First-principles data

Compound & Symmetry & Case & experiment & Theory & Remark & Result \\
\hline
SrCaSi & Pnma & - & volume 30.63 Å³/atom (diffraction) & r²SCAN & - & volume 30.3 Å3/atom \\
LuZnFeO$_4$ & R3m & ion: O, by: vacancy, directions: 3 & - & r2SCAN (on a learned potential's structures, which DFT didn't relax again where its forces were small, with any size correction from that potential's own relaxations) & here with no correction for the supercell's size & 3D O vacancy migration barrier 2.36 eV \\
CuGe$_{64}$ & R$\bar{3}$m & - & - & r²SCAN & - & crystal density 5.29 g/cm^3; signed distance to the hull of all other phases (positive above) 32 meV/atom; cohesive energy E$_c$ 3.85 eV/atom; electronic DOS g(E$_F$) 0.10 per eV per atom \\
Ba(BrO$_3$)$_2$·H$_2$O & C2/c & (20$\bar{1}$) face & - & r2SCAN+rVV10 & about 0.3 eV less on a face of like energy & χ (semilocal DFT) 2.71 eV; ionisation energy I at the semilocal level 7.46 eV \\
rock-salt indium antimonide & Fm$\bar{3}$m & - & InSb (zincblende, F-43m): shear modulus 24.2 GPa (isotropic polycrystal average), Young's modulus 61.9 GPa (isotropic polycrystal average) & r2SCAN+rVV10 & - & modulus of rigidity 20 GPa; tensile modulus 54 GPa \\
orthorhombic lanthanum scandate & Pnma & (100) face & - & band alignment (HSE06, as a correction to r2SCAN) & - & HSE06 electron injection barrier from cubic SiC 3.33 eV; HSE06 valence band offset (hole barrier) from cubic SiC 0.32 eV; min(CBO, VBO) vs. cubic SiC (HSE06, most stable face) 0.32 eV \\
Ga$_8$Nb$_7$SbO$_{32}$ & Cm & (101) face & - & r²SCAN & - & surface formation energy 0.94 J/m^2 \\
Ba$_2$GeTe$_2$Se$_2$ & P2$_1$/m & - & - & HSE & - & computed E$_{gap}$ 1.64 eV \\
IrPt & R-3m & - & Ir0.5Pt0.5 (fcc solid solution, Fm-3m): bulk modulus 321 GPa (300 K, synchrotron XRD in diamond anvil cell) & r²SCAN & - & B$_0$ 316 GPa \\
Co$_7$IrPd$_{24}$ & Pm$\bar{3}$m & - & - & r²SCAN & - & volume 14.3 Å3/atom \\
Sr$_3$CdO & P4/mmm & - & - & r²SCAN & - & enthalpy of formation -1.30 eV/atom \\
Ba6Mn5O16 & Cmce & - & - & r2SCAN+U & - & modulus of rigidity 49 GPa; tensile modulus 127 GPa \\